Computed values

PdLi2H4 (I4/mmm) | GGA-PBE (remark: without LO-TO splitting) | highest optical phonon frequency at Γ 1886 cm⁻¹
D019 Ir3Mo | PET-OMat-S (machine-learned potential) | atomic volume 14.6 Å³/atom [lab value: volume = 14.29 Å³/atom (diffraction)]
MnTiBa2O6 (P4/mmm) | LDA (remark: not the ground state) | atomic volume 11.9 Å³/atom
SnZr2Pb3O9 (Amm2) | SevenNet-l3i5 (machine-learned potential) | min. optical phonon freq. at Γ (imag. as negative) -62.61 cm⁻¹
NbLiO3 (C2/m), +2% biaxial strain in the (001) plane, other dimensions held | WC | computed lowest direct band-gap energy E_dir 3.487 eV [lab value: unstrained NbLiO3 (R3c): smallest direct gap = 3.8 eV (single crystal, optical absorption)]
sphalerite (ZnS) | PET-OMat-S (machine-learned potential) | atomic volume 20.2 Å³/atom [lab value: volume = 19.09 Å³/atom (diffraction)]
anatase-type ZrO2 | GGA-PBEsol | atomic volume 14.2 Å³/atom [lab value: ZrO2 (P21/c): volume = 11.73 Å³/atom (298 K, diffraction)]
MgSnO2 (P4mm), at 8 GPa | PBE+D3(BJ) | computed lowest direct band-gap energy E_dir 1.422 eV